Simulation summary

LDA gives substitutional Mg on the In site in ZnIn₂S₄ (space group Fd-3m) (25% Mg-doped) a cell length a of 10.38 Å, an average of the 6 shortest interatomic distances from the doping site of 2.525 Å and a change in average atomic volume of -2.409 %.
GGA-PBEsol predicts that the neutral Si vacancy (next to 4 Ni, 2 Pt and 2 Si) in Pt₂Ni₂GeSi₃ (space group Pm) (supercell size: 32 atoms) has an average displacement of first-nearest-neighbor atoms away from the defect site of 0.032 Å and a maximum change in position of a host atom of 0.131 Å.
GGA-PBEsol gives a sheet of Al3GaP2Br2 (remark: doubtful) a vacuum work function of 4.68 eV.
GGA-PBE predicts that a neutral C interstitial in SnSiC₂ (space group P3m1) (supercell size: 36 atoms) has a maximum change in position of a host atom of 0.725 Å.
GGA-PBEsol predicts that Cu3Au-type MnPt₃(111) surface (slab thickness = 8.9 Å) has an average distance from each atom to its closest neighbor of 2.697 Å, a z_max − z_min of the slab's atomic positions of 6.759 Å and a shortest nearest-neighbor distance of 2.674 Å.
LDA predicts that Zn2SSe (space group P3m1) (remark: doubtful: it includes the strain energy of another functional's geometry) has an E_f of -0.77 eV per atom.
HSEsol predicts that CuInSeS(010) surface (space group Cc) (slab thickness = 11.9 Å) has a calculated electronic band gap of 1.45 eV. In experiments on bulk CuInSeS (alloy, I-42d), the band gap is 1.2 eV.
r²SCAN gives B19 MgCd a density of states within about 0.2 eV of the Fermi energy of 0.320 states/eV per atom.
PBE+D3(BJ) predicts that the neutral Te vacancy (site 1 of 4) in Td-WTe₂ (supercell size: 24 atoms) has a density of states within about 0.4 eV of the Fermi energy of 0.339 states/eV per atom.
PET-OMat-S (machine-learned potential) predicts that substitutional Ga on the Si site (6-fold site) in Ge₃Si₃N₈ (space group R-3m) (substituted fraction x = 1/6) has a substitutional energy of 3.19 eV.
r²SCAN gives a 2D sheet of TaTe₂ (remark: doubtful) a density of states within about 0.4 eV of the Fermi energy of 0.700 states/eV per atom.
SevenNet-l3i5 (machine-learned potential) predicts that Na3LiNb4O12 (space group R3) has an E_f of -2.43 eV per atom.
r²SCAN predicts that a neutral interstitial H atom in HfZrSi₂O₈ (space group I-4m2) (supercell size: 36 atoms) has a maximum change in position of a host atom of 0.419 Å.
optB88-vdW predicts that a neutral Si-on-Ni antisite defect in fluorite-type NiSi₂ (supercell size: 24 atoms) has a density of states within about 0.4 eV of the Fermi energy of 0.269 states/eV per atom.
r²SCAN predicts that TiVSi₄(010) surface (space group P2₁/m) (slab thickness = 3.6 Å) has a vacuum work function of 4.50 eV.
LDA predicts that the (0001) surface of trigonal Te (space group P3121) (11.9 Å film) has a calculated electronic band gap of 0.19 eV. Measurements on bulk Te (trigonal, P3121) find a band gap of 0.32 eV (quoted from earlier literature).
GGA-PBEsol predicts that a neutral Au-on-La antisite defect (site 2 of 2) in LiLa₄AuO₈ (space group Cmmm) (28-site supercell, all Δμ = 0 relative to the elemental phases) has an E_form of 8.57 eV.
GGA-PBE predicts that La2NiS4 (space group I4/mmm) has a c13 of 38.32 GPa, a c33 of 106.8 GPa, a c44 of 18.89 GPa and a largest local spin magnetic moment μ_spin of 0.703 μ_B.
SevenNet-l3i5 (machine-learned potential) predicts that the neutral Ta vacancy in TaNbW₂ (space group P2/m) (32-site supercell, all Δμ = 0 relative to the elemental phases) has an E_form of 2.65 eV.
r²SCAN gives the (001) surface of rock-salt CsBr (space group Fm-3m) (3.6 Å film) an electron affinity (EA) of 0.86 eV.
vdW-DF-C09 predicts that MgPbCSe(11-20) surface (space group R3m) (slab thickness = 3.9 Å) has a valence band maximum below the vacuum level of 5.05 eV.
HSE06@PBE gives Ba₂HfO₄(001) surface (space group I4/mmm) (slab thickness = 20.4 Å) an electron affinity (EA) of 0.82 eV.
r²SCAN predicts that the neutral Cu vacancy in Y₂InCu (space group P4/mmm) (supercell size: 32 atoms) has an average displacement of first-nearest-neighbor atoms away from the defect site of 0.051 Å and a maximum change in position of a host atom of 0.062 Å.
HSE gives beta-Cu₂HgI₄(101) surface (space group I-42m) (slab thickness = 5.6 Å) a valence band maximum below the vacuum level of 6.25 eV.